DFT results

DFT-PBEsol predicts that Ge1 O6 Sc2 Zn1 (R-3, no. 148) has a static k value of 17.0.
DFT-PBEsol gives MgGa2Se4 (magnesium gallium selenide) (I-4, no. 82) a static k value of 9.8.
DFT-PBEsol gives Ag1 Al2 K1 S4 (I-42m, no. 121) a static k value of 7.7.
DFT-PBEsol gives ScAsO4 (scandium arsenate) (Cmmm, no. 65) (remark: doubtful) a static k value of 18.3.
Experimentally, unstrained SrMoO4 (I41/a) has a static permittivity of 9.49 (ceramic, microwave frequency). r2SCAN+D3(BJ)-ATM gives SrMoO4 (strontium molybdate) (C2/c, no. 15) (on the lattice of HgMoO4) a static k value of 17.8.
r2SCAN+D3(BJ)-ATM predicts that As1 B1 K3 P1 (Cc, no. 9) has a static k value of 8.2.
Experiment gives YVO4 (I41/amd) a static permittivity of 9.9 (polycrystal, microwave dielectric measurement). r2SCAN+D3(BJ) gives scheelite-type yttrium orthovanadate a static k value of 15.3.
r2SCAN+D3(BJ) gives Ba2 Cd1 H6 (Fm-3m, no. 225) a static k value of 19.1.
r2SCAN+D3(BJ) predicts that Na2 O6 S1 Si1 (R3, no. 146) has a static k value of 7.4.
DFT-r2SCAN gives KNa5H4F2 (Cmmm) a static k value of 10.8.
DFT-r2SCAN predicts that chalcopyrite silver aluminum selenide (+2% uniaxial strain along [001]) has a static k value of 8.5.
DFT-r2SCAN gives Li2 P1 Rb1 S4 (I-42m, no. 121) a static k value of 7.1.
DFT-r2SCAN predicts that Ag2 Na4 O1 Rb2 S3 (Pm, no. 6) has a static k value of 8.7.
DFT-PBEsol gives KLiGa2S4 (I-4) a static k value of 9.8.
DFT-r2SCAN predicts that F1 La1 O2 Pb1 (P2_1/m, no. 11) has a static k value of 13.0.
r2SCAN+D3(BJ)-ATM predicts that BeInAlTeSe3 (P1) (at 6 GPa) has a static k value of 9.5.
DFT-r2SCAN predicts that O4 Rb3 Re1 (I-42m, no. 121) (on the lattice of Cs3ReO4) has a static k value of 14.8.
DFT-PBEsol gives ordered SrGaAlTe2.5S1.5 (P1, no. 1) a static k value of 11.9.
DFT-r2SCAN gives Al1 As2 Na3 (Ibam, no. 72) a static k value of 15.1.
DFT-PBEsol gives VCoGe (F-43m) (remark: doubtful) a static k value of 43.6.
DFT-PBEsol predicts that ZnSiN2 (zinc silicon nitride) (R3m, no. 160) (remark: doubtful) has a static k value of 10.7.
DFT-r2SCAN gives Ba2BiSbO6 (R-3) (+1% biaxial strain in the (0001) plane) a static k value of 32.1.
DFT-PBEsol predicts that Al1 O3 Sb1 (R3m, no. 160) has a static k value of 19.4.
DFT-r2SCAN predicts that Mg2ZnCdTe4 (Pm) (-1.2% biaxial strain in the (001) plane) has a static k value of 8.7.
DFT-PBEsol gives GaY4N5 (Imm2) a static k value of 12.9.
DFT-r2SCAN gives Na2HgCl4 (sodium tetrachloromercurate) (Cmmm, no. 65) a static k value of 6.5.
DFT-PBEsol predicts that S1 Se1 Te1 Zn3 (Cc, no. 9) (remark: doubtful) has a static k value of 10.6.
DFT-PBEsol predicts that Li2AgAsS4 (I-42m) (+4.5% biaxial strain in the (100) plane, other dimensions held) has a static k value of 9.1.
DFT-r2SCAN predicts that Be2 Cd1 Se2 Te1 (Cmc2_1, no. 36) has a static k value of 9.8.
DFT-PBEsol gives Hf1 Mg1 O6 Sc2 (R-3, no. 148) a static k value of 15.9.
DFT-PBEsol gives In1 Rb1 S4 Y2 (P-6m2, no. 187) (+1% biaxial strain in the (11-20) plane) a static k value of 18.1.
DFT-r2SCAN predicts that O7 Si2 Sr1 Zr1 (C2, no. 5) (+2% biaxial strain in the (001) plane, other dimensions held) has a static k value of 13.5.